Crystal  Symmetry  Case  Method  Remark  Volume per atom [Å3/atom]  measured
SrPbSn2O6  I-42m  +3% biaxial strain in the (100) plane  LAK  -  14.1  -
Cr<sub>2</sub>AlC  R3m  -  HISS  -  10.5  -
Ti5Co6Cu  Immm  +3% uniaxial strain along [001]  PBEsol  -  12.3  -
Ti<sub>2</sub>NbS<sub>3</sub>Te<sub>3</sub>  P3m1  -  rev-vdW-DF2  -  22.3  -
NbNiPd  Pmmn  -  PBEsol  -  14.0  -
C<sub>11</sub>H<sub>24</sub>Cl<sub>6</sub>In<sub>2</sub>Te<sub>2</sub>  P-1  -  r²SCAN+D3(BJ)  -  13.4  -
Hf<sub>4</sub>AuGeC<sub>2</sub>  P-6m2  +3% equibiaxial strain in (0001)  PET-OMat-S (machine-learned potential)  -  16.9  -
SmRh3B  Pm-3m  -  PBEsol  -  14.6  volume 14.76 Å³/atom (diffraction)
C<sub>18</sub>H<sub>14</sub>N<sub>2</sub>S<sub>4</sub>  P2<sub>1</sub>/c  -0.5% equibiaxial strain in (100)  HSE06+D3(BJ)  -  11.0  unstrained C18H14N2S4 (P21/c): volume 11.28 Å³/atom (295 K, diffraction)
BeZnSe<sub>2</sub>  Cm  uniaxial strain ∥ [010]: +1.6%  r²SCAN  -  20.0  -
ScPd<sub>2</sub>Ga<sub>7</sub>  I4/mmm  -  r²SCAN  -  17.2  -
Lu<sub>2</sub>AlNbO<sub>7</sub>  Cm  -  PBEsol  -  14.1  -
AgZnSbO4  I-4  -  AM05  -  16.5  -
CuZnS<sub>2</sub>O<sub>8</sub>  C2/m  +2.25% equibiaxial strain in (001)  HSE06  -  11.7  -
Hf3Zr3PdSb2  P-62m  +4.5% biaxial strain in the (0001) plane  r²SCAN  -  22.6  -
SbAs<sub>5</sub>S<sub>3</sub>Se<sub>6</sub>  Cm  -  PET-OMAD-S+D3(BJ) (machine-learned potential)  -  20.9  -
In<sub>5</sub>C<sub>3</sub>N  P6<sub>3</sub>mc  -0.75% equibiaxial strain in (10-10)  PBEsol  -  16.4  -
gamma-TeO<sub>2</sub>  -  -  PET-MAD-S 1.6 (machine-learned potential)  -  15.7  volume 15.23 Å³/atom (diffraction)
Y<sub>3</sub>PdNiCuGa<sub>3</sub>  P-6  -  PBEsol  -  18.1  -
Pd2Ga  I4/mcm  -  PET-MAD-S 1.6 (machine-learned potential)  -  15.0  Pd2Ga (Pnma): volume 14.54 Å³/atom (diffraction)
ordered Cd<sub>0.25</sub>Zn<sub>0.75</sub>O  P-4m2  -  WC  -  12.7  -
C5H8NO3PTe  P21/c  -  HSE06+D3  -  11.7  -
As2SSe2  C2/m  at 0.5 GPa  rev-vdW-DF2  -  22.6  -
NiAgF<sub>4</sub>  Cmmm  -  HSE06  doubtful: the cells may be in different spin or electronic states, so their differences needn't come from the stated change  13.5  -